RaIBr (P-62m) by r2SCAN+rVV10 -> density 6.12 g/cm³, energy above competing phases 8 meV/atom, cohesive energy 3.86 eV/atom
NaCuCl₃ (Pnma), element: Cu by PBEsol+U+V (U and V by linear response) -> largest moment of an atom by PBEsol+U+V 0.55 μB
AgInP₂Se₆ (P-31c), gap: G0W0, wavelength: 475, thickness: 500 by r2SCAN+rVV10 with independent particles and G0W0's gap -> spread of the onset of absorption between polarisations 0.48 eV, absorption coefficient at 475 nm 6.98 per μm, limiting solar efficiency of a film 500 nm thick 14.8 %, electronic permittivity by independent particles 7.82
Mn₅Sb₂O₁₂ (R-3) by r2SCAN -> theoretical least direct gap 0.89 eV
LaScGe (Pnma) by r2SCAN -> largest atomic moment 0.54 μB, magnetisation 0.28 T, size of the spin polarisation at Fermi level 18 %, lead of parallel spins over the best other order 26 meV per magnetic atom
YTaO₃(TeO₃) (P2₁/m) by PBE -> formation energy -2.4 eV/atom
LiSc₂Si₂ (P4/mbm) by r2SCAN -> bulk modulus 80 GPa
Li₄AlCr₃O₈ (P2/m) by r2SCAN+U -> magnetic moment 0.0 μB/atom
TlMo₂F₇ (I4/mmm) by r2SCAN -> density 6.32 g/cm³, energy above competing phases 118 meV/atom, cohesive energy 4.29 eV/atom
CsCrBr₃ (C2/c) by PBE -> largest atomic moment 3.44 μB, magnetisation 0.00 T, lead of parallel spins over the best other order -39 meV per magnetic atom
BaAgAs (P6₃/mmc) by HSEsol -> volume 27 Å³/atom [experiment: volume 27.32 Å³/atom (diffraction)]
InAl₃O₃N₂ (P6₃mc) by r2SCAN -> bulk modulus 203 GPa